Computed values

Crystal  Symmetry  System  Functional  Remark  Result  expt.
1T-PtTe2  -  -  rev-vdW-DF2  without LO-TO splitting  highest phonon wavenumber at q = 0 (without LO–TO splitting) 165 1/cm  -
Sn3SiGe4  P3m1  +1% biaxial strain in the (0001) plane  DFT-PBE  -  volume per atom 28.3 Å³ per atom  -
NiS  R-3m  -  MACE-MPA-0 (machine-learned potential)  -  volume per atom 13.3 Å³ per atom  NiS (R3m): volume = 13.96 Å³/atom (diffraction)
rutile MoO2  P42/mnm  -  DFT-PBEsol  -  ρ 6.314 g/cm^3; mean nearest-neighbour (NN) spacing 1.991 Å  MoO2 (monoclinic (distorted rutile), P21/c): density = 6.5 g/cm³
antiperovskite Sc3AlC  Pm-3m  -  DFT (LDA)  -  volume per atom 17.4 Å³ per atom  -
CdMgGe2O6  R3  -  DFT-PBE  -  ρ 5.739 g/cm^3; mean nearest-neighbour (NN) spacing 1.953 Å; unit cell dimension a 5.117 Å; length of lattice vector c 14.47 Å; average Mg-site bond length (3 nearest neighbors) 2.071 Å  -
ScZnInO4  R3m  -  MACE-MPA-0 (machine-learned potential)  -  compression modulus 135 GPa  -
CsRb4  C2/m  -  DFT (LDA)  doubtful  electronic DOS g(E_F) 0.910 states/eV per atom  -
HfSnS4  P3m1  +2.25% shear strain between [1-100] and [11-20]  GW (G0W0 from PBE)  -  computed bandgap 1.93 eV  -
AlB3N3As  P3m1  at 2 GPa  PBE+D3(BJ)  -  volume per atom 10.5 Å³ per atom  -
ZnSnPAs  I212121  -  DFT-PBE  -  unit cell dimension a 5.800 Å; cell parameter along the b axis 5.830 Å; length of lattice vector c 11.70 Å; ρ 4.870 g/cm^3; mean nearest-neighbour (NN) spacing 2.469 Å; minimum first-shell distance around As 2.494 Å  -
Sr2HfRuO6  C2/m  -  r2SCAN+rVV10  -  density of states within about 0.2 eV of the Fermi energy 0.282 states/eV per atom; spin polarization around the Fermi energy -100 %; largest local magnetic moment (spin contribution) 1.486 Bohr magnetons  -